* MgTcCl$_6$ (space group C2/m, no. 12): r2SCAN+rVV10 volume 23 Å³ per atom
* ZrPd$_6$Pt (space group P4/mmm, no. 123): r2SCAN volume 16 Å³ per atom
* KCo(HCO2)3 (space group C2/c): r2SCAN+U volume 12 Å³ per atom [measured: volume 11.75 Å³/atom (293 K, diffraction)]
* TaFe3B2 (space group P6/mmm): r2SCAN volume 10 Å³ per atom
* Li2CuCdF6 (space group C2/c): r2SCAN+U volume 12 Å³ per atom
* CaYMn$_2$O$_6$ (space group Pmn2$_1$, no. 31): r2SCAN+U volume 11 Å³ per atom
* BaSr6Ca6 (space group P6/mmm): r2SCAN volume 53 Å³ per atom
* TiPO$_4$ (space group C2/c, no. 15): r2SCAN+U volume 12 Å³ per atom [measured: TiPO4 (Cmcm): volume 11.09 Å³/atom (diffraction)]
* HfTaAlC (space group P-6m2, no. 187): r2SCAN volume 15 Å³ per atom
* ZrIrIn (space group P-62m, no. 189): r2SCAN volume 19 Å³ per atom
* RuPt$_2$ (space group Cmcm, no. 63): r2SCAN volume 15 Å³ per atom
* Sr$_3$Ni$_2$PuO$_9$ (space group P-3m1, no. 164): r2SCAN+U volume 13 Å³ per atom